First-principles data

At the HSEsol level, ZrTiCu4In2 [P4/mmm] shows a lowest optical phonon at the zone centre (negative if imaginary) of 66.12 cm⁻¹.

According to DFT (PBEsol), Na2Li2SnO4 [C2/m] (+3% uniaxial strain along [100]) has a lowest optical phonon at the zone centre (negative if imaginary) of 140.5 cm⁻¹, a mean electronic relative permittivity of 3.200 and a long-wavelength refractive index (mean over directions) of 1.789.

At the r2SCAN meta-GGA level, monoclinic CsRb2InBr3Cl [Pm] (biaxially strained by +0.8% in the (001) plane) shows a lattice constant a of 8.448 Å, a lattice constant b of 4.933 Å, a lattice constant c of 8.367 Å, a density of 3.497 g/cm³, a mean distance to the nearest neighbour of 3.326 Å and a shortest distance from Cl to its first shell of neighbours of 3.247 Å.

At the DFT-LDA level, Pb3HgSTe3 [R3m] shows a formation energy of -0.3 eV/atom.

According to DFT (PBEsol), MnPd2In [Fm-3m] (-1.5% biaxial strain in the (001) plane) has a net magnetic moment of 1.0 μB/atom.

According to DFT (PBEsol), tetragonal ordered InP0.75Sb0.25 [I-42m] has a shear modulus (Hill average) of 28.53 GPa, a Young's modulus (Hill average) of 73.77 GPa, an elastic constant C11 of 84.74 GPa, an elastic constant C12 of 46.66 GPa and an elastic constant C13 of 46.87 GPa.

At the r2SCAN meta-GGA level, tetragonal CaSe2 [I4/mcm] shows a volume of 25 Å³/atom.

According to r2SCAN meta-GGA, monoclinic CaNi4S4O4 [C2/m] has a density of states within about 0.4 eV of the Fermi level of 0.379 states/eV per atom, a shear modulus (Hill average) of 36.00 GPa, a Young's modulus (Hill average) of 96.59 GPa, a highest zone-centre vibration of the computed cell of 675.7 cm⁻¹, a Poisson's ratio (Hill average) of 0.342 and a longitudinal speed of sound in a polycrystal of 5.808 km/s.

At the AM05 level, cubic Ta (elemental tantalum) [Im-3m] (+1% strain applied along the [001] axis) shows a density of states within about 0.2 eV of the Fermi level of 1.359 states/eV per atom, a mean Fermi velocity of 5.884 10⁵ m/s, a Drude plasma energy (mean over directions) of 8.828 eV, a Drude plasma energy (in the basal plane) of 8.881 eV, a Drude plasma energy (along c) of 8.720 eV and a resistivity times mean free path, ρλ (mean over directions) of 4.256 10⁻¹⁶ Ω m². In the lab, unstrained Ta (Im-3m) shows a plasma energy of 6.2 eV.

At the r2SCAN meta-GGA level, rhombohedral InB4P2Sb3 [R3m] (P = 4 GPa) (remark: without LO-TO splitting) shows a highest zone-center phonon frequency of 748 cm-1.

At the MS2 level, alpha-anhydrous beryllium sulfate shows a volume of 12 Å³/atom. Measurements on BeSO4 (I-4) find a volume of 11.59 Å³/atom (diffraction).

At the PET-OMat-S (machine-learned potential) level, tetragonal In2GaAs3 [I-4m2] shows a formation energy of -0.2 eV/atom.